{"compound": "Ag₂Pd", "space_group": "P3̄m1", "method": "PBEsol", "ΔHf [eV per atom]": -0.04}
{"compound": "Ca₂Na₂PAs", "space_group": "P4mm", "method": "LDA", "mean atomic volume [Å3/atom]": 27.4}
{"compound": "BaCaMg", "space_group": "I4mm", "system": "on the lattice of BaCaZn", "method": "r2SCAN", "resistivity–mean free path product in the basal plane [10⁻¹⁶ Ω m²]": 18.13, "product of resistivity and electron mean free path along the c direction [10⁻¹⁶ Ω m²]": 18.17}
{"compound": "PdRh₂Si₂", "space_group": "P4/mbm", "method": "HSE06", "lowest ω_opt(Γ) (< 0 if imaginary) [cm-1]": 53.27}
{"compound": "MnTe", "space_group": "F-43m", "method": "rev-vdW-DF2", "remark": "without LO-TO splitting", "highest optical phonon frequency at Γ [cm-1]": 182, "measured": "MnTe (F-43m): highest zone-centre phonon = 190 cm⁻¹ (film, 17 K, Raman scattering)"}
{"compound": "Ag₂CuZr", "space_group": "I4/mmm", "method": "HSE06", "lowest ω_opt(Γ) (< 0 if imaginary) [cm-1]": 110.9}
{"compound": "Sr6PtAg", "space_group": "Amm2", "method": "r²SCAN+D3(BJ)", "calculated VBM–CBM gap [eV]": 0.00}
{"compound": "SnPbSSe", "space_group": "R3̄m", "system": "under biaxial strain of -3% in the (0001) plane, other dimensions fixed", "method": "r²SCAN+rVV10", "energy difference ΔE with respect to the unstrained lattice [meV atom⁻¹]": 19.98, "mean biaxial stress (tension positive) [GPa]": -4.289}